According to GGA-PBEsol, NaCl-type lithium iodide (remark: without LO-TO splitting) has a highest phonon wavenumber at q = 0 (without LO–TO splitting) of 161 cm⁻¹. As measured, LiI (Fm-3m) has a highest zone-centre phonon of 144 cm⁻¹ (film, far-infrared transmission).
According to PET-MAD-S 1.6 (machine-learned potential), CCr3N3Ta (P3m1, #156) (under uniaxial strain of +1.6% in the [0001] direction) (remark: without LO-TO splitting) has a highest phonon wavenumber at q = 0 (without LO–TO splitting) of 706 cm⁻¹.